Compound  Space group  System  Theory  Remark  Result  measured
BaCaMnO4  I4mm, no. 107  +1.5% uniaxial strain parallel to [001]  MACE-MPA-0 (machine-learned potential)  -  strain energy 0.709 meV atom⁻¹; uniaxial stress (+ tensile, − compressive) 1.026 GPa  -
GeSeTe  -  sheet, biaxial in-plane strain ε = +0.5%  DFT-PBEsol  -  computed bandgap energy 0.00 eV  -
Fe4Ni5  I4/mmm, no. 139  -  DFT-r2SCAN  doubtful: the cell is unstable against strain in DFT  elastic stiffness constant C11 -61.96 GPa; elastic stiffness constant C12 487.5 GPa; elastic stiffness constant C13 166.7 GPa; elastic stiffness constant C33 225.7 GPa; elastic stiffness constant C44 98.15 GPa  -
FeNi3S4  P-43m  -  DFT-PBEsol  -  electronic DOS in a window of about ±0.2 eV centered on the Fermi energy 0.581 states/eV per atom; degree of spin polarisation around E_F 50.05 %; shear modulus (VRH average) 28.33 GPa; polycrystalline Young's modulus (Hill) 72.40 GPa; elastic stiffness constant C11 105.5 GPa; elastic stiffness constant C12 28.68 GPa  -
K2PdBr6  R-3  -  HSE12  -  computed bandgap energy 1.69 eV  -
PbTi3O7  P21/m  -2% uniaxial strain along [100]  DFT-PBEsol  -  mean atomic volume 11.9 Å³/atom  -
chalcopyrite AgAlSe2  I-42d  -  DFT-r2SCAN  -  average electron effective mass 0.16 m₀  -
Mn3B  I-42m, no. 121  -  DFT-HSE06  -  computed bandgap energy 0.00 eV  -
Sr3Bi2O8  R-3m, no. 166  -  MACE-MPA-0 (machine-learned potential)  -  mean atomic volume 17.9 Å³/atom  -
SrNb2O6  P-31m, no. 162  under 7.5 GPa pressure  DFT-r2SCAN  -  mean atomic volume 13.4 Å³/atom  SrNb2O6 (P21/c) at ambient pressure: volume = 13.18 Å³/atom (diffraction)
ordered PtSe1.6Te0.4  P3m1, no. 156  -  rev-vdW-DF2  -  computed bandgap energy 0.00 eV  -
NaCu2InTiSe4  P-42m, no. 111  -  PET-OMat-S (machine-learned potential)  -  formation enthalpy -0.66 eV per atom  -
ordered CrTa0.5Nb0.5C2  P2/m, no. 10  -  DFT-PBEsol  -  magnetization M 0.38 Bohr magnetons per atom  -
CsMg2Pb2As3  Pmmm  on the lattice of CsMg2Cd2As3  DFT (LDA)  -  electronic DOS in a window of about ±0.2 eV centered on the Fermi energy 0.156 states/eV per atom  -
ordered Ba0.5Ca0.5Se0.5Te0.5  R3m, no. 160  -  TASK  -  computed minimum direct band gap 3.518 eV  -
ordered In0.4Sc0.2Al0.4N  I-4m2, no. 119  -  r2SCAN+rVV10  -  computed minimum direct band gap 1.527 eV  -
MnPt4Zn  P4/mmm, no. 123  -  DFT-PBEsol  not the ground state  magnetization M 0.66 Bohr magnetons per atom  -
ordered NaTaSe1.5S0.5  P3m1, no. 156  -  PET-OMat-S (machine-learned potential)  -  shear modulus (VRH average) 41.08 GPa; polycrystalline Young's modulus (Hill) 102.7 GPa; elastic stiffness constant C11 140.4 GPa; elastic stiffness constant C12 52.64 GPa; elastic stiffness constant C13 31.71 GPa; elastic stiffness constant C33 112.8 GPa  -
PtVGeSi  P4mm, no. 99  -  DFT-PBEsol  doubtful  Fermi velocity averaged over the Fermi surface 3.295 10⁵ m/s  -
CaPbHgO2Cl2  Cm, no. 8  -  DFT-PBEsol  -  formation enthalpy -1.58 eV per atom  -
NbPd2  Immm, no. 71  +1% uniaxial strain parallel to [100]  DFT-PBEsol  -  mean atomic volume 15.3 Å³/atom  -
Ti5C4N  Immm, no. 71  +2.25% (010) biaxial strain  MACE-MPA-0 (machine-learned potential)  -  mean atomic volume 10.4 Å³/atom  -
TiMnRuAl  F-43m, no. 216  FM configuration  BLYP  -  maximum spin magnetic moment on a single atom 1.890 μ_B  -
Ag2MnSeO6  R3, no. 146  120° spin-spiral state  DFT-PBEsol  -  maximum spin magnetic moment on a single atom 2.586 μ_B; energy relative to the solution from a ferromagnetic initial guess 1.751 meV per Mn atom  -
LaPdPb2  Cmcm, no. 63  at the lattice parameters of LaPdSn2  vdW-DF  -  electronic DOS in a window of about ±0.2 eV centered on the Fermi energy 0.471 states/eV per atom  -
CFN  Imm2, no. 44  -  rVV10  -  average electron effective mass 0.79 m₀  -
InAl2N2P  P3m1  -  DFT-PBEsol  -  computed bandgap energy 0.00 eV  -
YSb2  P4/nmm, no. 129  -  PBEsol+U  -  electronic DOS in a window of about ±0.4 eV centered on the Fermi energy 0.563 states/eV per atom  -
PtCu3  P4/nmm, no. 129  +2.4% (001) biaxial strain  MEAM (force field)  doubtful: it relaxed to a cell whose proportions differ from the given one's by over 8%  mean atomic volume 12.9 Å³/atom  -
Zr3TiCo4Ge4  Pm  +2.4% uniaxial strain along [100]  MACE-MPA-0 (machine-learned potential)  -  strain energy 4.611 meV atom⁻¹; uniaxial stress (+ tensile, − compressive) 3.978 GPa  -
CaIn2Pb  P4/mmm, no. 123  -  AM05  -  electronic DOS in a window of about ±0.2 eV centered on the Fermi energy 0.451 states/eV per atom; Fermi velocity averaged over the Fermi surface 7.844 10⁵ m/s  -
HfZr2S5Te  P1, no. 1  ordered P1 structure with 56% unlike-atom pairs  r2SCAN+D3(BJ)  -  ΔE relative to the P1 ordered structure (67% unlike pairs) 0.087 meV atom⁻¹  -